Computed values

Task: estimate the PET-OMAD-S (machine-learned potential) result for GeMg6O8 in Fm-3m, cubic (under biaxial strain of -4.5% in the (001) plane).
Answer: mean atomic volume 9.4 A^3/atom

Task: estimate the PET-OMat-S (machine-learned potential) result for Ag2H6LiRh in P-3m1, trigonal.
Answer: formation enthalpy -0.09 eV per atom

Task: estimate the PBEsol result for Ba2Ca2Au4As3P in Cm (at 3 GPa).
Answer: mean atomic volume 22.5 A^3/atom

Task: estimate the PBEsol result for Cl2F4Rb2Zr in C2/m, monoclinic (lattice fixed to that of Rb2TiF4Cl2).
Answer: static k value 7.0

Q: What does HSE06 give for CoPtZnZr in F-43m, cubic?
A: The bulk modulus K is 153 GPa.

Task: estimate the HSE06 result for CGaW2 in P6_3/mmc, hexagonal.
Answer: formation enthalpy 0.09 eV per atom

Task: estimate the HISS result for MgPt2Zn3 in P6/mmm.
Answer: electronic DOS in a window of about ±0.2 eV centered on the Fermi energy 0.279 states/eV per atom

Q: What does SCAN+rVV10 give for cubic BaFeO3 in Pm-3m?
A: The mean atomic volume is 12.1 A^3/atom.
Experiment gives BaFeO3 (R3m) a volume of 13.08 Å³/atom (293 K, diffraction).

Q: What does WC give for GeNiTi in P4/nmm, tetragonal (remark: doubtful: it includes the strain energy of another functional's geometry)?
A: The formation enthalpy is -0.69 eV per atom.

Task: estimate the PBEsol result for rock-salt InN in Fm-3m (-1% uniaxial strain along [111]).
Answer: lowest zone-center optical phonon frequency (negative if imaginary) 277.3 cm^-1

Q: What does LDA give for Br3Cu in C2/m, monoclinic?
A: The lowest zone-center optical phonon frequency (negative if imaginary) is 52.64 cm^-1.

Task: estimate the r²SCAN result for ordered Mg0.25Hg0.25Zn0.5Se in R3m, rhombohedral.
Answer: calculated electronic band gap 0.84 eV